First-principles data

compound, symmetry, system, functional, remark, result, experimental value
LaO4V, I4_1/a, -, SCAN+rVV10, -, theoretical band gap E_g 3.61 eV, "LaO4V (monoclinic monazite, P21/c): band gap 3.5 eV (powder)"
BiBrSe, P3m1, "two-dimensional (2D) nanosheet, 2 ML", PET-MAD-S 1.6+D3(BJ) (machine-learned potential), -, energy of cleavage 0.28 J/m^2, -
TiTaMo2Al8, Imm2, -, PBEsol, -, density of states within about 0.4 eV of the Fermi energy 0.623 states/eV per atom, -
GeHf(001) slab, Fm-3m, 5.4 Å thin film, OFR2, doubtful, work function 4.43 eV, -
Ag2Cu4Pt(11-20) slab, R3m, 6.8 Å thin film, PBEsol, -, density of states within about 0.2 eV of the Fermi energy 0.415 states/eV per atom, -
AsBaO8PSe, Cm, -, optB88-vdW, -, electron effective mass 0.91 m_0, -
Cu5Si, Cm, -, r²SCAN, -, density of states within about 0.4 eV of the Fermi energy 0.281 states/eV per atom, -
IrRhW2, I4/mmm, -, LDA, -, density of states within about 0.2 eV of the Fermi energy 0.457 states/eV per atom; average Fermi velocity 7.287 10⁵ m/s, -
Ru3Ta5(110) slab, P4/mmm, 6.7 Å thin film, HSE06, -, work function 4.54 eV, -
GaAl6BN8, F-43m, "neutral B-on-N antisite (next to 1 B), 32-atom cell, from the pure elements", MACE-MPA-0 (machine-learned potential), -, E_f 5.00 eV, -
CaMnSb2(100) slab, P4/nmm, 10.7 Å thin film, HISS, not the ground state, theoretical band gap E_g 0.00 eV, -
Hf3MnPd2, P4mm, -, PBEsol, -, V/N 17.4 Å³/atom, -
Ag2GeHgS3Se, Cm, -, r²SCAN+SOC, -, electron effective mass 0.09 m_0, -
Pd9AuSn2, P4/mmm, "neutral Pd vacancy (site 4 of 4), 24-atom cell, from the pure elements", PBEsol, -, E_f 1.12 eV, -
Ni2O7P2(110) slab, C2/m, 9.9 Å thin film, PBEsol, not the ground state, surface energy 0.47 J/m^2, -
Te4TiZr, P2/m, "neutral vacancy on the tellurium sublattice (V_Te) (next to 2 Ti and 1 Zr), 24-atom simulation cell, with respect to the elemental phases", LDA, -, E_f 2.14 eV, -